Calculated properties

compound	space group	system	functional	result	measured
rhombohedral Pd3Se4	No. 166	neutral Se_Pd center (next to 6 Se), 28-atom cell	rMS-RPBEl	DOS within ~0.4 eV of EF 0.412 states/eV per atom	-
tetragonal TiSn2O4	No. 135	Pd_Sn center, 1 in 8	MS1	calculated max. energy gap near EF 0.752 eV; calculated gap between the highest occupied and lowest unoccupied levels 0.138 eV	TiSn2O4 (P42/mbc): optical gap 1.5 eV (roughly, the onset of the photovoltage, at an unstated temperature, by surface photovoltage spectroscopy, on a powder)